Calculations on tetragonal Pb₂TlCl₆ (space group P4₂/mnm, No. 136) with r2SCAN+rVV10 yield an electric field gradient V_zz at Tl of 3.57 ×10²¹ V/m², a η_Q(Tl) of 0.55, an electric field gradient V_zz at Pb of 7.40 ×10²¹ V/m² and a η_Q(Pb) of 0.09.
Calculations on rhombohedral Mo₃Ti₃Sb₂ (space group R32, No. 155) with r2SCAN yield a ħω_p of 1.39 eV, a r.m.s. Fermi speed of 1.58 ×10⁵ m/s, a figure of merit ρ_0λ of 43.3 ×10⁻¹⁶ Ω m², a lowest plasma frequency ω_p of 1.35 eV, an ω_p,max of 1.49 eV and a ρλ product along the best axis of 39.0 ×10⁻¹⁶ Ω m².
With r2SCAN, we obtain for orthorhombic PdMgBa₆ (space group Amm2, No. 38) a ρ × λ (worst axis) of 115 ×10⁻¹⁶ Ω m² and a spin polarization P of the electric current of -27 %.
With HSE06, we obtain for triclinic ordered Sr₂CuW₀.₄Mo₀.₆O₆ (space group P-1, No. 2) a calculated electronic band gap of 3.29 eV.
In the lab, K2SiF6 (Fm-3m) shows an optical gap of 9.6 eV (powder, 7.3 K, exciton peak in synchrotron VUV luminescence excitation spectrum). With HSE06, we obtain for cubic potassium fluorosilicate a calculated direct band gap of 9.91 eV and a calculated E_g (with SOC) of 9.90 eV.
As measured, PdCaF6 (LiSbF6 type, R-3) has a density of 3.8 g/cm³ (direct density measurement). With r2SCAN, we obtain for rhombohedral PdCaF₆ (space group R-3m, No. 166) (remark: elastically unstable) a mass per unit volume of 4.43 g/cm3.
Calculations on PbSb2O6-type calcium metaantimonate with r2SCAN yield a Pugh's ratio B/G of 1.92, a speed of longitudinal sound waves of 5.97 km/s, a v_t of 3.31 km/s, an average sound speed v_avg of 3.69 km/s, a Debye temperature T_D of 462 K and a κ_ph,min of 1.2 W/m-K.
Calculations on tetragonal Th₂CN₄ (space group I4/mmm, No. 139) with r2SCAN yield a DOS effective mass m_d* of the conduction band of 0.79 m₀, a 300 K effective density of conduction-band states N_C of 1.8e+19 cm^-3, an energy separation to the next conduction band of 1.19 eV, an effective hole mass of 1.0 m₀, a valence band DOS mass of 2.9 m₀ and a VB effective density of states at 300 K of 1.3e+20 cm^-3.
Calculations on triclinic AlAgBr₃Cl (space group P1, No. 1) with r2SCAN+rVV10 yield an Ag 4d PDOS per atom integrated over occupied states of 9.9, a centroid of the occupied Ag 4d PDOS (E_VBM = 0) of -1.63 eV, an Al 3p PDOS per atom integrated over occupied states of 1.5, a Br 4p PDOS per atom integrated over occupied states of 5.4, a centroid of the occupied Br 4p PDOS (E_VBM = 0) of -1.96 eV and a Cl 3p PDOS per atom integrated over occupied states of 5.5.
With r2SCAN+rVV10, we obtain for triclinic Bi₂CsBr₇ (space group P-1, No. 2) a Pugh's ratio B/G of 2.22, a speed of longitudinal sound waves of 2.21 km/s, a v_t of 1.17 km/s, an average sound speed v_avg of 1.31 km/s, a Debye temperature T_D of 118 K and a κ_ph,min of 0.23 W/m-K.
With r2SCAN, we obtain for monoclinic InAu₃Ag₄ (space group C2/m, No. 12) an ε_2 at 0.5 eV excluding the intraband (Drude) term of 93, an ε_2 at 0.75 eV excluding the intraband (Drude) term of 39, an ε_2 at 1 eV excluding the intraband (Drude) term of 19, an ε_2 at 1.25 eV excluding the intraband (Drude) term of 15, an ε_2 at 1.5 eV excluding the intraband (Drude) term of 11 and an ε_2 at 2 eV excluding the intraband (Drude) term of 5.4.
With r2SCAN, we obtain for monoclinic PbBaK₂F₆ (space group P2₁/c, No. 14) a hull distance of 67 meV atom⁻¹, a cohesive energy of the solid of 4.31 eV per atom, a mass per unit volume of 4.35 g/cm3 and a ΔH_f (incl. SOC) of -3.094 eV per atom.
With r2SCAN, we obtain for tetragonal CuPtNi₂ (space group I-4m2, No. 119) an ε_2 at 0.5 eV excluding the intraband (Drude) term of 116, an ε_2 at 0.75 eV excluding the intraband (Drude) term of 66, an ε_2 at 1 eV excluding the intraband (Drude) term of 56, an ε_2 at 1.25 eV excluding the intraband (Drude) term of 37, an ε_2 at 1.5 eV excluding the intraband (Drude) term of 29 and an ε_2 at 2 eV excluding the intraband (Drude) term of 21.
Calculations on MgMnF6 (space group P-31c) with r2SCAN+U yield an in-plane (ab) electron effective mass of 40 m₀.
With r2SCAN, we obtain for tetragonal Au₂NiMg (space group I-4m2, No. 119) a shear modulus μ of 44.8 GPa, an elastic modulus of 121 GPa, a lateral contraction ratio ν of 0.35, a mass per unit volume of 12.9 g/cm3, an inverse volume compressibility of 137 GPa and a universal anisotropy factor A_U of 0.94.
Calculations on trigonal CrMnKCl₆ (space group P-31c, No. 163) with HSE06 yield a calculated direct band gap of 3.36 eV.